Simulation summary

With r2SCAN, we obtain for La3NiAg (C2/m) a volume per atom of 28.6 Å3/atom.

With r2SCAN+U, we obtain for Li8Mn2Pa2O11 (P1) a volume per atom of 11.0 Å3/atom.

With r2SCAN, we obtain for Ag2Au6Zn (P4_2/mnm) a volume per atom of 17.1 Å3/atom.

Calculations on SrRh3 (R-3m) with r2SCAN yield a volume per atom of 18.3 Å3/atom.

With r2SCAN+U, we obtain for Rb2NaUCl6 (P2_1/c) a volume per atom of 31.4 Å3/atom.

Calculations on K2BaCe3O8 (R3m) with r2SCAN yield a volume per atom of 19.5 Å3/atom.

Calculations on KCdMnCl6 (C2/c) with r2SCAN+U+rVV10 yield a volume per atom of 27.4 Å3/atom.

Calculations on ZnMnO2 (I-42d) with r2SCAN+U yield a volume per atom of 12.5 Å3/atom.

With r2SCAN, we obtain for Ti6Ni5Ru (C2/m) a volume per atom of 13.6 Å3/atom.

With r2SCAN+rVV10, we obtain for CeS2Cl2 (C2/m) a volume per atom of 26.9 Å3/atom.

Calculations on Pb3Se2Cl2 (C2/m) with r2SCAN+rVV10 yield a volume per atom of 30.5 Å3/atom.

Calculations on Tl2MnTe2 (Ibam) with r2SCAN+rVV10 yield a volume per atom of 33.2 Å3/atom.

Calculations on HfPt2Cu (I4/mmm) with r2SCAN yield a volume per atom of 15.4 Å3/atom.

With r2SCAN+U, we obtain for KSrUCl6 (P-31c) a volume per atom of 34.6 Å3/atom.

Calculations on C13H9CoNO5 (C2/c) with r2SCAN+rVV10 yield a volume per atom of 10.6 Å3/atom.

With r2SCAN, we obtain for LaNiIrGe2 (P4/nmm) a volume per atom of 17.7 Å3/atom.

Calculations on Nb2PtAu (P4/mmm) with r2SCAN yield a volume per atom of 16.7 Å3/atom.

With r2SCAN+U+rVV10, we obtain for C7H11NNiO8 (P-1) a volume per atom of 8.9 Å3/atom.

Calculations on Ce2SF4 (R-3m) with r2SCAN+U yield a volume per atom of 15.8 Å3/atom.

With r2SCAN+rVV10, we obtain for KAgHg2Cl8 (P-1) a volume per atom of 28.4 Å3/atom.

Calculations on Mn5CuAl6 (Cmmm) with r2SCAN yield a volume per atom of 13.8 Å3/atom.

With r2SCAN+rVV10, we obtain for Y6InSe5 (C2/m) a volume per atom of 24.7 Å3/atom.

With r2SCAN, we obtain for SrNiIn3 (I4mm) a volume per atom of 24.4 Å3/atom.

With r2SCAN, we obtain for Ni2Rh2IrPt2 (C2/m) a volume per atom of 13.6 Å3/atom.

Calculations on Sc6ZrAl (Cmmm) with r2SCAN yield a volume per atom of 23.3 Å3/atom.

Calculations on K2CrSe3 (C2/c) with r2SCAN+rVV10 yield a volume per atom of 28.2 Å3/atom.

Calculations on BaAgInTe3 (P2_1/m) with r2SCAN+rVV10 yield a volume per atom of 35.2 Å3/atom.

Calculations on Ag2CuPuO6 (C2/m) with r2SCAN yield a volume per atom of 13.1 Å3/atom.

Experimentally, LaAg3(CN)6·3H2O (P63/mcm) has a volume of 14.81 Å³/atom (213 K, diffraction). With r2SCAN+rVV10, we obtain for LaAg3(CN)6·3H2O (P63/mcm) a volume per atom of 13.7 Å3/atom.

With r2SCAN, we obtain for Sr3Mg2In7 (R-3m) a volume per atom of 27.9 Å3/atom.

With r2SCAN+rVV10, we obtain for Rb2AgHgBr5 (Cmc2_1) a volume per atom of 31.8 Å3/atom.

Calculations on Zr4AgIn3 (I4/mmm) with r2SCAN yield a volume per atom of 21.4 Å3/atom.